Calculated properties

α-tin (-1.6% uniaxial deformation along [001]) was studied in GFN1-xTB (tight binding) (remark: without LO-TO splitting), where its highest phonon wavenumber at q = 0 (without LO–TO splitting) equals 216 cm-1. In experiments on Sn (diamond cubic (alpha-Sn), Fd-3m), the highest zone-centre phonon is 198 cm⁻¹ (film, 300 K, Raman spectroscopy).
Within GGA-PBEsol, Zr$_3$SiO$_8$ (C2/m) is found to have an electron band mass of 0.71 m_e.